First-principles data

Crystal & Symmetry & System & experiment & Functional & Remark & Result \\
\hline
MgCdZnO3 & Imm2 & Cu substituting for Cd, 1 in 5 & - & SevenNet-l3i5 (machine-learned potential) & - & substitution energy E$_{sub}$ 1.50 eV \\
orthorhombic Ta$_2$O$_5$ (tantalum pentoxide) & Cmmm & (010)-oriented surface, film thickness 13.1 Å & - & PET-OMat-S (machine-learned potential) & - & specific surface energy 0.63 J m⁻² \\
CaMgMn3O8 & Cm & - & - & r²SCAN & doubtful & conduction-band effective mass 2.30 m0 \\
rhombohedral InS (indium monosulfide) & R3m & ultrathin sheet, 4 monolayers & - & PBE+D3(BJ) & - & average nearest-neighbor distance 2.536 angstrom; geometric thickness (center to center of the outermost atoms) 29.22 angstrom; mean interlayer spacing ⟨d⟩ 8.015 angstrom \\
β-Ga2O3 & C2/m & (100) surface, 18.2 Å film & - & PBE & - & E$_{vac}$ − E$_{VBM}$ 7.03 eV \\
Pd2AgSn2 & P3m1 & neutral Sn-on-Pd antisite (next to 3 Ag, 3 Pd and 5 Sn), 30-atom cell, from the pure elements & - & PBEsol & - & formation enthalpy 2.35 eV \\
InSbNi2O6 & R3 & - & ordered moment 1.89 μB (trigonal corundum-related Ni3TeO6 type, for Ni, 1.7 K, neutron powder diffraction) & LDA & - & max. atomic spin moment m$_s$ 1.341 μB \\
rosiaite-type calcium metaantimonate & - & (11-20)-oriented surface, film thickness 10.6 Å & - & PBE+D3(BJ) & - & electron affinity χ 5.02 eV \\
Al3BP4 & Cm & - & - & PBE & - & cell length a 13.86 angstrom; cell parameter along the b axis 3.703 angstrom; unit-cell parameter c 6.487 angstrom \\
orthorhombic GeO$_4$Si & C222$_1$ & - & - & PBE0@PBE & - & theoretical lowest direct bandgap 6.722 eV \\
hexagonal Ge$_3$N$_3$P$_5$Sn$_3$ & P-6 & - & - & PET-MAD-S 1.6 (machine-learned potential) & - & atomic volume 20.3 Å^3/atom \\
orthorhombic Al$_3$Hf$_2$ & Fdd2 & (100)-oriented surface, film thickness 9.5 Å & - & PBEsol & - & electronic density of states near the Fermi level (within about 0.2 eV) 0.741 states/eV per atom \\
α-ThSi2-type lanthanum disilicide & - & (100)-oriented surface, film thickness 6.5 Å & bulk LaSi2 (I41/amd): band gap 0 eV (a metal, no gap) & LDA & - & theoretical E$_g$ 0.00 eV \\
β-Si3N4 & P63/m & (0001) surface, 5.9 Å film & - & PBE & - & average nearest-neighbor distance 1.669 angstrom; z$_{max}$ − z$_{min}$ of the slab's atomic positions 4.847 angstrom; shortest interatomic distance d$_{min}$ 1.616 angstrom \\
orthorhombic HfSi$_8$Ti$_3$ & Amm2 & substitutional indium on the silicon site (InSi) (next to 2 Hf, 6 Si and 4 Ti), 4.17% In doping & - & revPBE & - & electronic density of states near the Fermi level (within about 0.4 eV) 0.285 states/eV per atom \\
Pd (palladium) & - & (10-10) surface slab, approximately 9 Å thick, with Co on the outermost Pd sites & - & PBE & - & electronic density of states near the Fermi level (within about 0.2 eV) 1.554 states/eV per atom; near-E$_F$ spin polarization -77.35 %; max. atomic spin moment m$_s$ 2.053 μB \\
HfZr2N3 & P-3m1 & (10-10) surface, 11.1 Å film & - & PBEsol & - & specific surface energy 2.79 J m⁻² \\
trigonal CdHgS$_4$Zn$_2$ & P3m1 & substitutional antimony on the zinc site (SbZn) (site 2 of 2), 1 out of 8 & - & PBE & doubtful: it includes the strain energy of another functional's geometry & substitution energy E$_{sub}$ 2.86 eV \\
TiAsCl & - & sheet & - & RPBE & doubtful & electron affinity χ 4.25 eV \\
monoclinic GeS$_2$Se$_2$Sn & P2/m & - & - & LDA & doubtful: it includes the strain energy of another functional's geometry & mixing energy relative to SnGeSe$_4$ and SnGeS$_4$ in the P2/m structure 1.066 meV atom⁻¹ \\
TiSi2-type titanium digermanide & - & (010)-oriented surface, film thickness 10.7 Å & - & vdW-DF2 & - & workfunction 4.59 eV \\
V2CN & P4/mmm & - & - & r²SCAN & - & electronic density of states near the Fermi level (within about 0.4 eV) 0.656 states/eV per atom \\
L21 Co$_2$MnSb & - & (110)-oriented surface, film thickness 4.2 Å & - & r²SCAN+rVV10 & - & electronic density of states near the Fermi level (within about 0.2 eV) 0.777 states/eV per atom; near-E$_F$ spin polarization -53.71 %; max. atomic spin moment m$_s$ 3.761 μB \\
BiSI & Pnma & - & a = 8.513, b = 4.176, c = 10.262 Å (powder X-ray diffraction, on the paper's own axes) & PBE & - & cell length a 8.848 angstrom; cell parameter along the b axis 4.196 angstrom; unit-cell parameter c 11.36 angstrom \\